Simulation summary

crystal, space group, case, functional, remark, result, observed
ReNbSe4, P-6m2, -, PBE+D3(BJ), -, V/N 20.1 Å³/atom, -
O3-NaCoO2, R-3m, at 5 GPa, SCAN, -, theoretical E_g^dir 2.387 eV, -
rutile GeO2, -, biaxially strained by +0.8% in the (001) plane, HSE06@PBE, -, theoretical E_g 3.81 eV, "unstrained GeO2 (rutile, P42/mnm): band gap = 4.68 eV"
SnCrAg4O6, P6322, -, PBE+U, -, "theoretical k-mesh bandgap (can be wider than the actual bandgap, values under 0.1 eV given as 0) 0.00 eV", -
Pd3CoGe2Si2, Pm, -, DFT (PBEsol), -, "near-Fermi-level density of states (DOS, window half-width ≈ 0.2 eV) 0.293 states/eV per atom", -
ordered HfSn0.5Ge0.5O4, Immm, [100] axis strained uniaxially by -1.2%, DFT (PBEsol), -, a-axis length 6.167 angstrom; unit-cell edge length b 6.691 angstrom; unit-cell edge length c 6.717 angstrom; D_calc 8.103 g/cm3; mean nearest-neighbour distance 1.971 angstrom; minimum first-shell distance around Hf 2.033 angstrom, -
Ni5PdFeMn, P4/mmm, -, DFT (PBE), -, magnetic moment per atom 1.23 Bohr magnetons per atom, -
PdPtSe4, P21/c, biaxially strained by -1% in the (010) plane, HSE06@PBE, -, theoretical E_g^dir 1.255 eV, -
NaNiF3, Pm-3m, -, PBE+U, doubtful, longitudinal sound velocity v_l (polycrystalline) 6.176 km s⁻¹; shear sound speed (polycrystalline) 3.460 km s⁻¹; θ_D^el 498.1 K, -
VCoHfSi2, I-4m2, -, DFT (PBE), -, V/N 14.7 Å³/atom, -
InGaAsBi, Pmm2, -, DFT (PBE), -, formation enthalpy -0.08 eV/atom, -
Cu2AgPt, P2, -, MACE-MPA-0 (machine-learned potential), -, lowest q = 0 optical phonon frequency ν_opt (minus sign if imaginary) 47.84 1/cm, -
TiSnSSe3, -, "sheet, +1% uniaxial strain along a shortest lattice vector", DFT (r2SCAN), -, in-plane transverse strain -0.298 %, -
V2MoHfO8, P2, -, DFT (PBE), -, D_calc 5.649 g/cm3; mean nearest-neighbour distance 1.957 angstrom; a-axis length 5.475 angstrom; unit-cell edge length b 5.478 angstrom; unit-cell edge length c 5.641 angstrom; β angle of the conventional unit cell 118.8 °, -
Mg3Zn3Al4N8, C2, -, DFT (r2SCAN), -, V/N 11.2 Å³/atom, -
In3P2As, Cm, biaxially strained by -3% in the (001) plane, DFT (PBEsol), -, theoretical E_g^dir 0.186 eV, -
VZrC2, C2/m, [100] axis strained uniaxially by -1.6%, DFT (r2SCAN), -, V/N 10.9 Å³/atom, -
CuAsBr4, C2/m, pressure: 1 GPa, PBE+D3(BJ), without LO-TO splitting, top zone-centre optical mode 225 1/cm, -
CdTe, P6422, [0001] axis strained uniaxially by +2%, PET-MAD-S 1.6 (machine-learned potential), -, V/N 31.5 Å³/atom, unstrained CdTe (F-43m): volume = 34.01 Å³/atom (diffraction)
MnZnTe2, R3m, -, hybrid DFT (HSE06), not the ground state, maximum local spin moment 4.417 μ_B, -
MoAlN2, P63/mmc, -, DFT (PBEsol), doubtful: it includes the strain energy of another functional's geometry, formation enthalpy -0.63 eV/atom, -
B2 NiAl, Pm-3m, at 2.5 GPa, EAM (force field), -, V/N 11.2 Å³/atom, NiAl (Pm-3m) at ambient pressure: volume = 11.96 Å³/atom (diffraction)
CsCl-type MoTa, -, -, DFT (PBE), -, D_calc 13.65 g/cm3; mean nearest-neighbour distance 2.797 angstrom; a-axis length 3.230 angstrom; mean distance between the tantalum site and the 8 closest atoms 2.797 angstrom, -
Ti2ZnSn, Pmmm, at 3 GPa, DFT (PBEsol), without LO-TO splitting, top zone-centre optical mode 277 1/cm, -